With PBE, we obtain for Mn substituting for Ni in Co3NiFe4 [Im-3m] (1 in 4) a lattice constant a of 5.696 Å, a mean distance between the dopant and its 8 nearest neighbours of 2.460 Å and a relative change in volume per atom of 0.065 %.
Calculations on AlAs2Ga2Sb(100) [No. 119] (6.3-Å-thick slab) with PBE+D3(BJ) yield a VBM depth below vacuum of 4.78 eV.
With PBE, we obtain for IrSi2Ti [No. 11] an electronic density of states near the Fermi level (within about 0.2 eV) of 0.563 states/eV per atom.
Calculations on calcite-type CCdO3 with MACE-MPA-0 (machine-learned potential) yield an atomic volume of 12.0 Å³ per atom. When CCdO3 (R-3c) is measured, the volume is 11.39 Å³/atom (diffraction).
Calculations on the (010) surface of W3Ag [Cmmm] (6.6 Å film) with PBEsol yield a mean nearest-neighbor separation of 2.672 Å, a film thickness measured between the outermost atomic centers of 4.581 Å and a separation of the closest pair of atoms of 2.622 Å.
With PBE+D3(BJ), we obtain for a nanosheet of InS [No. 194] (1L nanosheet) a VBM depth below vacuum of 6.40 eV.
With PET-OMat-S (machine-learned potential), we obtain for a neutral gold-site vacancy (12-fold site) in gamma-brass Au5Cd8 (26-atom supercell, Cd-rich conditions) a ΔEf of -0.28 eV.
Calculations on a neutral I vacancy (next to 3 Mg) in a sheet of CaMg2I6 (27-atom cell) with PBEsol yield a distance between the outermost atomic planes of 3.568 Å, an average outward relaxation of the first-neighbor shell around the defect of -0.028 Å and a largest displacement magnitude among host-lattice atoms of 0.197 Å.
With PBEsol, we obtain for the (001) surface of Ta3Ge4Si2 [C2] (6.7 Å film) (remark: doubtful) an electronic density of states near the Fermi level (within about 0.2 eV) of 0.695 states/eV per atom.
Calculations on a (11-20)-oriented slab of NTa (thickness ≈ 7 Å, Mo substituted for the outermost Ta) with r²SCAN yield a total magnetic moment per atom of 0.19 Bohr magnetons per atom.
With PBE, we obtain for a neutral silicon-site vacancy in O2Si [No. 74] (36-atom supercell, O-rich conditions) (remark: doubtful: the cell's symmetry or starting geometry may have kept it from a lower structure) a ΔEf of 7.56 eV.
Calculations on a neutral N vacancy in Hf3N4 [I-43d] (28-atom cell) with r²SCAN yield an average outward relaxation of the first-neighbor shell around the defect of -0.033 Å and a largest displacement magnitude among host-lattice atoms of 0.114 Å.
With HSE06@PBE, we obtain for In3SSe2 [No. 8] a calculated direct gap Eg,dir of 1.022 eV.
Calculations on a nanosheet of ordered PtS0.5Se1.5 [No. 10] (1L nanosheet) with PET-OMat-S (machine-learned potential) (remark: doubtful: it includes the strain energy of another functional's geometry) yield a formation energy from the elements of -0.38 eV atom⁻¹.
Calculations on the (111) surface of Cu3Ni [Pm-3m] (6.1 Å film) with EAM (force field) yield a γ_surf of 1.54 J/m².
Calculations on a neutral selenium-on-sulfur antisite in ordered PbSe0.25S0.75 [No. 221] (supercell size: 32 atoms) with PBEsol yield an average outward relaxation of the first-neighbor shell around the defect of 0.047 Å and a largest displacement magnitude among host-lattice atoms of 0.048 Å.
Calculations on MnP-type NiSi [Pnma] with PW91 yield an electronic density of states near the Fermi level (within about 0.4 eV) of 0.267 states/eV per atom.
Calculations on O2Ti [No. 74] (at a (100) biaxial strain of +3%) with HSE03 yield a calculated largest gap near EF of 3.502 eV and a calculated HOMO-LUMO energy gap ΔEHL of 3.502 eV. Experimentally, unstrained O2Ti (anatase, I41/amd) has a band gap of 3.2 eV (bulk).
Calculations on the (010) surface of TaNb2N3 [Amm2] (8.9 Å film) with PBE yield a γ_surf of 2.93 J/m².
Calculations on a neutral W vacancy in HfW2Ti5C8 [C2/m] (32-atom cell, from the pure elements) with PET-OMat-S (machine-learned potential) yield a ΔEf of 3.90 eV.
With PBEsol, we obtain for wurtzite SeZn(10-10) [No. 186] (6.9-Å-thick slab) a mean nearest-neighbor separation of 2.369 Å, a film thickness measured between the outermost atomic centers of 5.041 Å and a separation of the closest pair of atoms of 2.329 Å.
Calculations on InNa(110) [No. 221] (8.0-Å-thick slab) with LDA yield an E_vac − EF of 3.01 eV.
Calculations on a nanosheet of Bi2MnTe4 with PBEsol+U yield a highest spin magnetic moment among all atomic sites of 4.523 Bohr magnetons.
With PBEsol, we obtain for substitutional cobalt on the copper site in sulvanite Cu3NbS4 (substitution level 1/12) a calculated largest gap near EF of 0.824 eV and a calculated HOMO-LUMO energy gap ΔEHL of 0.311 eV.